## Hf2Nb2C3 (C2/m)
r2SCAN results
net spin moment: 0.00 Bohr magnetons per atom

## Zr2RuGa3 (Pm), (010) slab
r2SCAN results
surface energy γ: 1.54 J/m^2

## Ag2HgSiSe2S2 (Pmn21), (010) slab
r2SCAN+rVV10 results
surface energy γ: 0.32 J/m^2

## Ti2Ge (P-62m)
r2SCAN results
ρ(300 K): 36.0 μΩ·cm

## Mg3ZnTe4 (I-42m), temperature: 300, grain: 20, mass of: Zn, mass: 24.3
Boltzmann equation in the hybrid HSE06, with Zn's mass set to 24.3 results
orientationally averaged κ_ph at room temperature from the BTE with HSE06 force constants and an artificial mass for one element: 14.25 W/(m·K)
largest principal value of the HSE06 BTE lattice thermal conductivity tensor at room temperature after mass substitution on one element: 14.46 W/(m·K)
phonon thermal conductivity κ_ph in the lowest-κ direction at room temperature, from the Boltzmann equation with the HSE06 hybrid functional and a modified mass for one element: 13.84 W/(m·K)
phonon thermal conductivity anisotropy (highest/lowest direction) at room temperature from the Boltzmann equation in HSE06, with mass substitution on one element: 1.04
directionally averaged lattice thermal conductivity of the isotopically pure crystal at room temperature from the Boltzmann transport equation using HSE06, with an altered atomic mass for one element: 14.87 W/(m·K)
mean relative phonon linewidth at room temperature (BTE, HSE06, one element's mass changed): 0.90 %

## 1T-ZrSe2 (P-3m1)
r2SCAN+rVV10 results
r2SCAN phonon thermal conductivity in the a direction at room temperature from Boltzmann transport theory: 11.03 W/(m·K)
κ_lat,b (300 K, BTE, r2SCAN): 11.03 W/(m·K)
phonon thermal conductivity along the c axis at room temperature from r2SCAN Boltzmann transport calculations: 2.22 W/(m·K)
Λ_50 at room temperature (phonon BTE, r2SCAN): 53.0 nm
κ_L (avg., isotopically pure, 300 K, r2SCAN-BTE): 8.23 W/(m·K)
4-phonon to total scattering rate ratio for heat-carrying modes (phonon BTE, r2SCAN, 300 K): 6.0 %

## Cr4GeSe8 (F-43m)
r2SCAN results
remark: the magnetic order is undecided
largest atomic magnetic moment: 2.88 μB
saturation magnetisation μ_0M_s: 0.47 T
absolute DOS spin polarization at E_F: 83 %
energy gain of the FM state over the most stable alternative spin configuration: -1 meV per magnetic atom

## Y2O2(O2) (C2/m)
r2SCAN results
κ_L along the highest-κ direction at room temperature (r2SCAN, BTE): 18.67 W/(m·K)
increase in κ_L from natural abundance to isotopically pure at room temperature in r2SCAN: 0.04 %

## AsSeS (C2/m)
r2SCAN+rVV10 results
modulus of rigidity (G): 15 GPa
Young's modulus of elasticity: 39 GPa

## Sc3Sb2Se (Immm)
Eliashberg theory (on r2SCAN's linear response, with PBEsol's spin-orbit correction) results
electronic heat capacity coefficient calculated with r2SCAN, after any correction for spin-orbit interaction: 6.28 mJ/(mol K²)
anisotropic Eliashberg T_c (r2SCAN, with any spin-orbit correction): 0.0 K
r2SCAN electron-phonon coupling constant λ including any spin-orbit correction: 0.23
isotropic Eliashberg T_c (r2SCAN, SOC-corrected where applicable): 0.0 K
λ × mean-squared phonon energy: 98.6 meV²
logarithmic moment ω_log of the Eliashberg spectral function at the r2SCAN level, after any spin-orbit correction: 18.2 meV

## zirconium tungstate (C2/c)
r2SCAN results
splitting between the lowest and next conduction bands at the conduction band minimum: 0.48 eV
closest approach in energy of the top valence band to the next lower band around the VBM: 0.00 eV
minimum eigenvalue of the hole effective-mass tensor: 2.39 m_0
highest hole effective mass in any crystal direction: 11.04 m_0
abs(E_v↑ − E_v↓): 0.00 eV
energy separation to the next band at the valence band maximum: 0.08 eV

## Tl2SeS (Fmmm)
HSE06 results
calculated minimum direct band gap: 1.39 eV

## Pr6MoO12 (R-3)
HSE06 results
remark: 4f levels left out
calculated VBM–CBM gap: 3.51 eV

## alpha-Ga2O3 (R-3c)
r2SCAN with independent particles and HSE06's gap, at 589 nm results
optical birefringence at λ = 589 nm (provided ħω is below the direct bandgap): 0.028
sub-direct-gap refractive index n(589 nm): 1.94

## RePd (P4/mmm), (101) slab
r2SCAN results
surface energy γ: 2.06 J/m^2

## Sb3O4F (P2/c), (101) slab
r2SCAN results
surface energy γ: 0.25 J/m^2

## LiSrSb (Pnma)
r2SCAN results
κ_L along the highest-κ direction at room temperature (r2SCAN, BTE): 3.92 W/(m·K)

## MoBe (Pm-3m)
r2SCAN results
calculated VBM–CBM gap: 0.00 eV

## Sr2Sc2Ge2O (I4/mmm)
Boltzmann equation in r2SCAN results
r2SCAN BTE coherent share of κ_lat at room temperature: 2.04 %
mean relative phonon linewidth at room temperature (BTE, r2SCAN): 1.17 %

## Y2GaAs (Cmcm)
r2SCAN results
cell volume per atom: 24.5 Å³/atom

## strontium yttrate (Cmcm)
r2SCAN results
theoretical density: 5.26 g/cm^3
E_compound − E_competing phases: 32 meV per atom
cohesive energy: 6.65 eV/atom
experiment: SrY2O4 (Pnma): density 5.28 g/cm³ (polycrystal, 298 K, 98.8% dense, geometric measurement)

## Mg2CoAl8 (P4/mmm)
r2SCAN results
modulus of rigidity (G): 55 GPa
Young's modulus of elasticity: 137 GPa

## Sc3FeC4 (Immm)
r2SCAN results
cell volume per atom: 11.2 Å³/atom
experiment: volume 11.16 Å³/atom (293 K, diffraction)

## RbSb (P212121)
r2SCAN results
r2SCAN phonon thermal conductivity in the a direction at room temperature from Boltzmann transport theory: 0.45 W/(m·K)
κ_lat,b (300 K, BTE, r2SCAN): 0.23 W/(m·K)
phonon thermal conductivity along the c axis at room temperature from r2SCAN Boltzmann transport calculations: 0.28 W/(m·K)
Λ_50 at room temperature (phonon BTE, r2SCAN): 5.8 nm
κ_L (avg., isotopically pure, 300 K, r2SCAN-BTE): 0.32 W/(m·K)
4-phonon to total scattering rate ratio for heat-carrying modes (phonon BTE, r2SCAN, 300 K): 15.8 %

## GeSiO4 (P3121)
HSE06 results
calculated minimum direct band gap: 6.61 eV

## Hf4ON (P21/c), (21-1) slab
r2SCAN results
workfunction: 3.22 eV

## Pd5InSe2 (I4/mmm)
r2SCAN results
r2SCAN electron-phonon resistivity at room temperature in the lowest-resistivity direction, including any SOC correction: 41.60 μΩ·cm

## LiMg3Pb2 (Pn-3m), (211) slab
r2SCAN results
workfunction: 3.73 eV

## KMgAs (P4/nmm)
HSE06 results
calculated minimum direct band gap: 1.98 eV
calculated band-gap energy (incl. SOC): 1.85 eV

## MgZnTe2 (P-4m2)
AMSET without the carriers' screening of phonons (r2SCAN's bands fitted to HSE06's, with spin-orbit coupling) results
μ_e (AMSET, 600 K): 119 cm²/Vs
n-type PF_max at 600 K calculated with AMSET: 5.0 μW/(cm K²)
n-type Seebeck coefficient S (10¹⁹ cm⁻³, 600 K, AMSET): -176 uV/K
maximum n-type thermoelectric figure of merit at 600 K for an assumed κ_L: 0.22
electron drift mobility along the second-best axis at T = 600 K from AMSET: 125 cm²/Vs
polar optical phonon scattering rate of electrons in the pure crystal at 600 K: 80.5 per ps

## α-ScO(OH) (Pnma)
G0W0@r2SCAN results
calculated minimum direct band gap (G0W0+SOC): 7.66 eV
calculated energy of the minimum direct gap above E_g in G₀W₀ with SO coupling: 0.06 eV

## TmSbO4 (P-1)
r2SCAN results
κ_L along the highest-κ direction at room temperature (r2SCAN, BTE): 5.44 W/(m·K)